Volume: theory against experiment

YAG (Y3Al5O12). Calculations give 10.76 Å³/atom with r2SCANh, 10.57 Å³/atom with HSEsol, 11.35 Å³/atom with BLYP, 10.83 Å³/atom with DFT (r2SCAN), 10.78 Å³/atom with PBE0, 10.78 Å³/atom with DFT-PBEsol, 10.48 Å³/atom with DFT (LDA) and 11.09 Å³/atom with DFT-PBE. Experiment gives 10.80 Å³/atom (293 K, diffraction), 10.83 Å³/atom (diffraction) and 10.82 Å³/atom (296 K, diffraction).

Sr2MnSi2O7 melilite. Calculations give 14.25 Å³/atom with r2SCAN+U, 14.75 Å³/atom with PBE+U, 14.29 Å³/atom with hybrid DFT (HSE06), 14.08 Å³/atom with r2SCAN+U+rVV10 and 14.2 Å³/atom with DFT (r2SCAN). Experiment gives 14.21 Å³/atom (293 K, diffraction).

K2Cr2O7 (C2/c). Calculations give 16.13 Å³/atom with r2SCAN+U and 16.13 Å³/atom with DFT (r2SCAN). Measurements give 16.30 Å³/atom (293 K, diffraction).

SrCa2WN4 (Pbca). Calculations give 16.69 Å³/atom with hybrid DFT (HSE06) and 16.67 Å³/atom with DFT (r2SCAN). In the lab it is 16.82 Å³/atom (diffraction).

K2Pd(SCN)4 (P21/c). Calculations give 20.37 Å³/atom with DFT (r2SCAN). Experiment gives 20.24 Å³/atom (diffraction).

Cs2K2B10O17 (C2/c). Calculations give 13.41 Å³/atom with DFT (r2SCAN). In the lab it is 13.21 Å³/atom (diffraction).

(H3O)2KAlF6 (Pa-3). Calculations give 9.95 Å³/atom with DFT (r2SCAN). In the lab it is 10.10 Å³/atom (diffraction) and 10.10 Å³/atom (diffraction).

C8H18Br4Si2 (P-1). Calculations give 12.08 Å³/atom with r2SCAN+rVV10. Experiment gives 12.40 Å³/atom (293 K, diffraction).